Simulation summary

| formula | space group | system | functional | remark | result | expt. |
|---|---|---|---|---|---|---|
| cubic platinum | Fm-3m | (3 0 1) slab, off-cut from (100), not reconstructed | LDA on rescaled PBEsol geometries | not checked against measurements | E_vac − E_F 5.84 eV | Pt (Fm-3m): work function = 5.65 eV (photoelectric effect and contact potential difference) |
| B-Nb2O5 | C2/c | interstitial Au | r2SCAN with HSE06 band edges | a further charge may be stable; a lower state may be missing | highest thermodynamically stable charge state 5 e; lowest stable net charge 1 e | - |